Calculated properties

Q: What does PBE give for delta-HAlO<sub>2</sub> (space group Pmn2<sub>1</sub>) (under 2.5 GPa)?
A: The V/N is 7 Å³/atom.
As measured, HAlO2 (Pmn21) at ambient pressure has a volume of 7.05 Å³/atom (diffraction).

Q: What does PBEsol give for ordered Mg<sub>0.4</sub>Cd<sub>0.6</sub>O (space group Imm2)?
A: The m<sub>e</sub>* is 0.17 m0.

Task: estimate the GW (G₀W₀@PBE) result for Al3InAs4 (space group P-43m).
Answer: computed lowest direct band-gap energy E<sub>dir</sub> 1.868 eV

Q: What does PET-MAD-S 1.6 (machine-learned potential) give for ordered LiBeAs<sub>0.5</sub>Sb<sub>0.5</sub> (space group P-6m2)?
A: The bulk modulus B is 47 GPa.

Q: What does PBE give for La2SSe2 (space group P-6m2)?
A: The bulk modulus B is 48 GPa.

Q: What does PBEsol give for Li<sub>2</sub>ThN<sub>2</sub> (space group P-3) (under 6 GPa)?
A: The hole effective mass m<sub>h</sub>* harmonically averaged over directions is 0.877 m0.

Q: What does MACE-MPA-0 (machine-learned potential) give for Nb<sub>4</sub>CdAlC<sub>2</sub> (space group P-6m2)?
A: The elastic tensor component C<sub>44</sub> is 71.09 GPa.

Task: estimate the PBE+D3(BJ) result for WSeTe (space group Pm) (+1% biaxial strain in the (001) plane).
Answer: V/N 23 Å³/atom